compound; space group; method; result; measured
Br6TeTl2; Fm-3m; PBE; cell volume per atom 35.9 Å3/atom; Br6TeTl2 (P4/mnc): volume = 33.10 Å³/atom (diffraction)
lithium lutetium fluoride (Li3LuF6); R3; r2SCAN; "D_calc 4.81 g/cm3; cohesive energy 5.03 eV/atom"; -
La2Mn2O5; Cmcm; r²SCAN+U; cell volume per atom 14.4 Å3/atom; -
rubidium silver telluride (RbAgTe); P6_3/mmc; PBE; "D_calc 4.96 g/cm3; formation energy ΔEcp relative to the most competing phases -62 meV per atom; cohesive energy 2.57 eV/atom"; -